We ran PBE on a two-dimensional crystal of vanadium disulfide (VS$_{2}$) (+1.5% uniaxial strain along the shortest lattice vector) and found that its net magnetic moment μ is 0.31 Bohr magnetons per atom.

We ran optB88-vdW on trigonal GeBi$_{3}$SbTe$_{7}$ [P3m1] and found that its calculated energy band gap is 0.34 eV.

We ran PBE on cubic RhCu [Pm$\bar{3}$m] (at 12 GPa) and found that its average DOS within approximately ±0.2 eV of the Fermi level is 1.965 states/eV per atom, its Fermi velocity averaged over the Fermi surface is 2.714 10⁵ m/s and its H − H(Cmmm) is -4.190 meV/atom.

When NiAs-type titanium monotelluride [P6$_{3}$/mmc] is calculated with WC, the average DOS within approximately ±0.2 eV of the Fermi level is 0.723 states/eV per atom.

We ran vdW-DF-cx on tetragonal LaNi$_{2}$Ge$_{2}$ [I4/mmm] and found that its average DOS within approximately ±0.2 eV of the Fermi level is 0.814 states/eV per atom.

We ran PET-OMAD-S (machine-learned potential) on orthorhombic ZrTa$_{3}$Si$_{4}$ [Pmm2] and found that its G$_{Hill}$ is 67.18 GPa, its polycrystalline Young's modulus (Hill) is 177.3 GPa, its Voigt-Reuss-Hill Poisson ratio ν$_{VRH}$ is 0.320, its polycrystalline longitudinal sound velocity is 5.146 km s⁻¹, its S-wave velocity of the polycrystalline material is 2.649 km s⁻¹ and its Debye temperature from elastic wave velocities is 349.2 K.

We ran PBEsol on cubic ZrNiGe [F$\bar{4}$3m] (in the unit cell of TiNiGe) and found that its G$_{Hill}$ is 114.2 GPa, its polycrystalline Young's modulus (Hill) is 297.2 GPa, its elastic constant C$_{11}$ is 415.9 GPa, its elastic constant C$_{12}$ is 166.3 GPa and its elastic constant C$_{44}$ is 107.6 GPa.

We ran PET-OMAD-S (machine-learned potential) on a two-dimensional crystal of Mo$_{3}$WS$_{4}$Se$_{4}$ and found that its ΔE$_{f}$ is -0.81 eV per atom.

When SnSi11 [Cm] (-2.25% uniaxial strain along [001]) is calculated with PBE0@PBE, the calculated minimum vertical band gap is 1.685 eV.

We ran r2SCAN on α-Sr$_{3}$P$_{2}$O$_{8}$ [R$\bar{3}$m] (uniaxial [11$\bar{2}$0] strain of -1%) and found that its cell length a is 5.396 angstrom, its c-axis lattice parameter is 19.86 angstrom, its mass density is 4.537 g cm⁻³, its mean nearest-neighbor separation is 1.758 angstrom, its smallest first-neighbour distance of strontium is 2.446 angstrom and its first-shell Sr bond distance (max.) is 2.757 angstrom. Measurements on unstrained Sr3P2O8 (trigonal, R-3m) find a density of 4.53 g/cm³. Measurements on unstrained Sr3P2O8 (R-3m) find a = 5.378, c = 19.754 Å (diffraction).

When BaIr2Bi2 [I4/mmm] is calculated with PBEsol, the ρλ along the c-axis is 14.27 10⁻¹⁶ Ω m².

We ran PBE+D3(BJ) on trigonal HfPtS$_{2}$Se$_{2}$ [P$\bar{3}$m1] and found that its ΔE$_{f}$ is -0.89 eV per atom.

We ran vdW-DF-C09 on tetragonal Ni$_{2}$CN [P4/mmm] and found that its bulk modulus B$_{0}$ is 292 GPa.

When Si5Ge3 [P-43m] is calculated with LDA, the volume per atom is 20.3 A^3/atom.

When trigonal ZrWSe$_{2}$Te$_{2}$ [P3m1] is calculated with PBE+D3(BJ), the volume per atom is 23.9 A^3/atom.

We ran PBEsol on tetragonal barium manganese arsenide (BaMn$_{2}$As$_{2}$) [I4/mmm] (under biaxial strain of -0.5% in the (001) plane) and found that its volume per atom is 20.8 A^3/atom.

When cubic titanium dioxide (TiO$_{2}$) [Fd$\bar{3}$m] (under biaxial strain of +1.2% in the (001) plane) is calculated with GFN1-xTB (tight binding), the CBM effective mass is 1.78 m0. In experiments on unstrained TiO2 (anatase, I41/amd), the electron mass is 1 m_e (smallest effective mass, slightly oxygen-deficient).

We ran PBEsol on monoclinic Ta$_{4}$Cr$_{2}$N$_{3}$ [C2/m] and found that its calculated energy band gap is 0.00 eV.

When Cd2ScAl3O8 [R-3m] is calculated with PBEsol, the calculated minimum vertical band gap is 2.470 eV.

When CuFe2Co2Ni7 [P-4m2] is calculated with PBEsol, the ΔE$_{f}$ is -0.02 eV per atom.

We ran r2SCAN on trigonal Al$_{4}$ZrC$_{4}$ [P$\bar{3}$m1] (at 16 GPa) and found that its average DOS within approximately ±0.4 eV of the Fermi level is 0.107 states/eV per atom.

We ran PET-OMat-S (machine-learned potential) on tetragonal TiTaRu$_{2}$ [P4/mmm] (uniaxial [001] strain of +1%) and found that its volume per atom is 15.3 A^3/atom.

When trigonal ZnPbSSe [P3m1] is calculated with rev-vdW-DF2, the volume per atom is 28.4 A^3/atom.

We ran r2SCAN on tetragonal Sr$_{2}$AlFeO$_{6}$ [P4/mmm] and found that its calculated energy band gap is 0.00 eV.